Calculations on MgGeO<sub>3</sub> (R32) with HSEsol yield a calculated E<sub>gap</sub> of 4.39 eV. In the lab, MgGeO3 (Pbca) shows an optical gap of 5.68 eV (polycrystal, 295 K, diffuse reflectance). Calculations on the rutile GeO<sub>2</sub> (110) surface (P4<sub>2</sub>/mnm) (film thickness 15.7 Å) with HSE06@PBE yield a calculated E<sub>gap</sub> of 3.15 eV. When bulk GeO2 (rutile, P42/mnm) is measured, the band gap is 4.68 eV (10 K, optical absorption). With RPBE, we obtain for the hcp Zn (10-10) surface (P6<sub>3</sub>/mmc) (film thickness 6.8 Å) a calculated E<sub>gap</sub> of 0.00 eV. When bulk Zn (P63/mmc) is measured, the band gap is 0 eV (a metal, no gap). With PBE, we obtain for a film, in (001) orientation, of W (thickness ~14 Å, Ta replacing the outermost W atoms) a calculated E<sub>gap</sub> of 0.00 eV. Calculations on a sheet of Mo2SSe3 (Pmn21) (2 layers) with HSEsol yield a calculated E<sub>gap</sub> of 1.55 eV. Calculations on the (001) surface of monoclinic ZrO2 (P21/c) (5.2 Å film) with PBEsol yield a calculated E<sub>gap</sub> of 3.93 eV. As measured, bulk ZrO2 (P21/c) has a band gap of 5.5 eV. Calculations on the Cs<sub>2</sub>SiF<sub>6</sub> (110) surface (Fm-3m) (film thickness 12.5 Å) with HSE06@PBE yield a calculated E<sub>gap</sub> of 8.47 eV. With HSE06@PBE, we obtain for the A-type Y<sub>2</sub>O<sub>3</sub> (0001) surface (P-3m1) (film thickness 5.8 Å) a calculated E<sub>gap</sub> of 5.64 eV. Experiment gives bulk Y2O3 (cubic, Ia-3) a band gap of 5.6 eV.